ilmenite-type LiNbO3 in R-3 | HSE06 hybrid DFT | mean atomic volume 11.2 Å³ per atom [measured: volume = 11.26 Å³/atom (diffraction)]